Calculated properties

Q: What does r2SCAN+SOC give for wurtzite MgTe?
A: The atomic volume is 33.8 Å³ per atom.
As measured, it has a volume of 33.00 Å³/atom (diffraction).

Task: estimate the r²SCAN result for rock-salt AlAs.
Answer: atomic volume 18.3 Å³ per atom
Measurements on AlAs (F-43m) find a volume of 22.67 Å³/atom (diffraction).

Q: What does PBEsol give for SiO2 in P6222 (at 6 GPa)?
A: The atomic volume is 13.3 Å³ per atom.
When SiO2 (P6222) at ambient pressure is measured, the volume is 13.23 Å³/atom (diffraction).

Q: What does PET-OMat-S (machine-learned potential) give for tetragonal ZrO2?
A: The atomic volume is 11.6 Å³ per atom.
Measurements on it find a volume of 11.16 Å³/atom (diffraction).

Q: What does PET-MAD-S 1.6 (machine-learned potential) give for K6ZnTe4 in P63mc?
A: The atomic volume is 38.8 Å³ per atom.

Task: estimate the PET-MAD-S 1.6 (machine-learned potential) result for ordered Hf0.5Zr0.5SiO4 in I-4 (-2% uniaxial strain along [001]).
Answer: atomic volume 9.7 Å³ per atom

Q: What does PET-OMat-S (machine-learned potential) give for Mn3CoNi8 in Pmmm?
A: The atomic volume is 11.2 Å³ per atom.

Q: What does rev-vdW-DF2 give for BiSbSeTe2 in Cm?
A: The atomic volume is 32.9 Å³ per atom.

Task: estimate the PET-MAD-S 1.6 (machine-learned potential) result for BeF2 in P6222.
Answer: atomic volume 12.1 Å³ per atom
Experimentally, it has a volume of 12.43 Å³/atom (diffraction).

Q: What does PBE+D3 give for Mg2ZnO3 in P-3m1 (-3% uniaxial strain along [0001])?
A: The atomic volume is 9.6 Å³ per atom.

Q: What does vdW-DF-C09 give for ordered Cd0.8Zn0.2Te in Imm2 (-1% biaxial strain in the (001) plane)?
A: The atomic volume is 33.1 Å³ per atom.

Task: estimate the SCC-DFTB (tight binding) result for lonsdaleite (C) in P63/mmc (+1% biaxial strain in the (0001) plane).
Answer: atomic volume 5.8 Å³ per atom
When unstrained C (P63/mmc) is measured, the volume is 5.66 Å³/atom (diffraction).

Task: estimate the LDA result for TiZn2 in Fd-3m.
Answer: atomic volume 13.9 Å³ per atom
Experimentally, TiZn2 (P63/mmc) has a volume of 15.19 Å³/atom (diffraction).

Q: What does PBE give for wurtzite BP in P63mc?
A: The atomic volume is 11.7 Å³ per atom.
Measurements on BP (F-43m) find a volume of 11.68 Å³/atom (diffraction).

Task: estimate the vdW-DF-C09 result for Tl4Ga4SSe7 in Pm (+1% biaxial strain in the (001) plane).
Answer: atomic volume 27.8 Å³ per atom

Q: What does PBEsol give for wurtzite HgTe?
A: The atomic volume is 34.8 Å³ per atom.
Experimentally, HgTe (F-43m) has a volume of 34.01 Å³/atom (diffraction).